{"compound": "ordered Sn0.5Si0.5O2", "space_group": "I-4", "system": "uniaxially strained by -3.6% along [100]", "method": "PBEsol", "atomic volume [Å³ per atom]": 17.3}
{"compound": "PbSi5", "space_group": "Imm2", "method": "r2SCAN", "atomic volume [Å³ per atom]": 22.7}
{"compound": "K4CdAs2", "space_group": "R-3m", "system": "at a pressure of 6 GPa", "method": "r2SCAN", "atomic volume [Å³ per atom]": 30.7, "lab value": "K4CdAs2 (R-3m) at ambient pressure: volume = 38.42 Å³/atom (diffraction)"}
{"compound": "In4SbAsBi2", "space_group": "I-4", "method": "MACE-MPA-0 (machine-learned potential)", "atomic volume [Å³ per atom]": 36.1}
{"compound": "BeCN2", "space_group": "I-4m2", "system": "at a pressure of 10 GPa", "method": "TPSS", "atomic volume [Å³ per atom]": 8.8}
{"compound": "K2MnCl4Br2", "space_group": "I4/mmm", "system": "+1.2% isotropic strain within the (001) plane", "method": "r2SCAN", "atomic volume [Å³ per atom]": 27.4}
{"compound": "MgTaN2", "space_group": "R-3m", "method": "r2SCAN", "atomic volume [Å³ per atom]": 10.4}
{"compound": "NaY2AgSe4", "space_group": "P2/m", "system": "uniaxially strained by -3% along [010]", "method": "r2SCAN0", "atomic volume [Å³ per atom]": 24.3}
{"compound": "IrRuGe4", "space_group": "P4/mmm", "method": "r2SCAN", "atomic volume [Å³ per atom]": 17.1}
{"compound": "La6IrO12", "space_group": "R-3", "method": "r2SCAN", "atomic volume [Å³ per atom]": 16.0}
{"compound": "La2PdCu", "space_group": "P4/mmm", "method": "HSE06", "atomic volume [Å³ per atom]": 24.9}
{"compound": "HfAgZn2", "space_group": "Immm", "method": "PET-OMat-S (machine-learned potential)", "atomic volume [Å³ per atom]": 16.8}
{"compound": "NbW4Mo", "space_group": "C2/m", "method": "vdW-DF2", "atomic volume [Å³ per atom]": 17.3}
{"compound": "ordered ZnSe0.25Te0.75", "space_group": "P3m1", "method": "r2SCAN", "atomic volume [Å³ per atom]": 27.1}
{"compound": "Co3RuAl2", "space_group": "P4mm", "method": "PBEsol", "atomic volume [Å³ per atom]": 11.8}
{"compound": "Ti6Ni4InGa", "space_group": "I4/mmm", "method": "HISS", "atomic volume [Å³ per atom]": 14.6}